Calculated properties

PET-MAD-S 1.6 (machine-learned potential) run on ordered Hf0.25Zr0.75Si0.5Ge0.5 in Pm finished: GH = 75.03 GPa, VRH-averaged elastic modulus E = 186.8 GPa, νH = 0.245, longitudinal sound speed in the polycrystalline material = 5.443 km/s, shear sound speed (polycrystalline) = 3.164 km/s, Debye temperature from elastic constants = 398.1 K
r2SCAN run on Rb5RhTeO2 in P4/mmm, on the lattice of Rb5RhSeO2 finished: GH = 11.37 GPa, VRH-averaged elastic modulus E = 29.93 GPa, second-order elastic constant C11 = 47.17 GPa, second-order elastic constant C12 = 11.45 GPa, second-order elastic constant C13 = 17.04 GPa, second-order elastic constant C33 = 61.76 GPa
PBEsol run on In5AlAs4Sb2 in P3m1 finished: GH = 24.19 GPa, VRH-averaged elastic modulus E = 62.80 GPa, second-order elastic constant C11 = 87.42 GPa, second-order elastic constant C12 = 36.39 GPa, second-order elastic constant C13 = 30.22 GPa, second-order elastic constant C33 = 98.79 GPa
PET-OMat-S (machine-learned potential) run on Zr2NbSb in P4/mmm finished: GH = 47.50 GPa, VRH-averaged elastic modulus E = 125.2 GPa, second-order elastic constant C11 = 175.5 GPa, second-order elastic constant C12 = 97.49 GPa, second-order elastic constant C13 = 74.04 GPa, second-order elastic constant C33 = 192.6 GPa
r2SCAN run on zinc-blende CdSe finished: GH = 15.27 GPa, VRH-averaged elastic modulus E = 41.73 GPa, second-order elastic constant C11 = 63.36 GPa, second-order elastic constant C12 = 46.46 GPa, second-order elastic constant C44 = 22.67 GPa; vs experimental value: CdSe (F-43m): Young's modulus = 53 GPa (film, on GaSb (211)B substrate, nanoindentation); CdSe (P63mc): shear modulus = 15.29 GPa (polycrystal, 295 K, from pulse-echo speeds of sound)
MACE-MPA-0 (machine-learned potential) run on BaSrZr3O8 in Cm finished: GH = 37.86 GPa, VRH-averaged elastic modulus E = 100.7 GPa, νH = 0.329, longitudinal sound speed in the polycrystalline material = 5.552 km/s, shear sound speed (polycrystalline) = 2.800 km/s, Debye temperature from elastic constants = 366.6 K
MACE-MPA-0 (machine-learned potential) run on Cd2SnPbP3Bi in P1 finished: GH = 8.94 GPa, VRH-averaged elastic modulus E = 24.70 GPa, νH = 0.382, longitudinal sound speed in the polycrystalline material = 2.811 km/s, shear sound speed (polycrystalline) = 1.228 km/s, Debye temperature from elastic constants = 133.1 K
SevenNet-l3i5 (machine-learned potential) run on Er2NO in R-3m (remark: not the ground state) finished: GH = 90.56 GPa, VRH-averaged elastic modulus E = 230.2 GPa, second-order elastic constant C11 = 294.3 GPa, second-order elastic constant C12 = 110.0 GPa, second-order elastic constant C13 = 108.2 GPa, second-order elastic constant C33 = 267.0 GPa
SevenNet-0+D3(BJ) (machine-learned potential) run on ScInGaAlO6 in R3 finished: GH = 74.74 GPa, VRH-averaged elastic modulus E = 192.7 GPa, second-order elastic constant C11 = 317.0 GPa, second-order elastic constant C12 = 160.3 GPa, second-order elastic constant C13 = 72.83 GPa, second-order elastic constant C33 = 197.6 GPa
SevenNet-l3i5 (machine-learned potential) run on BiNbO4 in C2/c finished: GH = 31.44 GPa, VRH-averaged elastic modulus E = 85.46 GPa, νH = 0.359, longitudinal sound speed in the polycrystalline material = 4.402 km/s, shear sound speed (polycrystalline) = 2.065 km/s, Debye temperature from elastic constants = 289.0 K
rev-vdW-DF2 run on OsO4 in I-42m finished: GH = 7.98 GPa, VRH-averaged elastic modulus E = 19.38 GPa, second-order elastic constant C11 = 22.71 GPa, second-order elastic constant C12 = 0.79 GPa, second-order elastic constant C13 = 8.44 GPa
PBEsol run on ordered Sr0.5Ca1.5CoAgN in Fmmm finished: GH = 43.48 GPa, VRH-averaged elastic modulus E = 110.3 GPa, νH = 0.268, longitudinal sound speed in the polycrystalline material = 5.144 km/s, shear sound speed (polycrystalline) = 2.895 km/s, Debye temperature from elastic constants = 364.4 K
PET-OMat-S (machine-learned potential) run on In2BiSe in Fd-3m finished: GH = 8.56 GPa, VRH-averaged elastic modulus E = 24.07 GPa, ω_max(Γ) of the simulation cell = 108.2 cm⁻¹, ΔE relative to the C2/m configuration = 39.93 meV atom⁻¹, νH = 0.405, longitudinal sound speed in the polycrystalline material = 2.687 km/s
PET-OMat-S (machine-learned potential) run on MnFe2Ga3 in Cmmm finished: GH = 46.43 GPa, VRH-averaged elastic modulus E = 121.3 GPa, νH = 0.307, longitudinal sound speed in the polycrystalline material = 4.568 km/s, shear sound speed (polycrystalline) = 2.412 km/s, Debye temperature from elastic constants = 341.1 K
MACE-MPA-0 (machine-learned potential) run on Pd4Cd3Al in I4/mmm finished: GH = 33.12 GPa, VRH-averaged elastic modulus E = 90.34 GPa, second-order elastic constant C11 = 152.1 GPa, second-order elastic constant C12 = 69.55 GPa, second-order elastic constant C13 = 105.8 GPa, second-order elastic constant C33 = 130.2 GPa
SevenNet-0 (machine-learned potential) run on W2CoPt4Cu in P4/mmm finished: GH = 67.89 GPa, VRH-averaged elastic modulus E = 187.4 GPa, second-order elastic constant C11 = 300.1 GPa, second-order elastic constant C12 = 219.3 GPa, second-order elastic constant C13 = 232.4 GPa, second-order elastic constant C33 = 426.8 GPa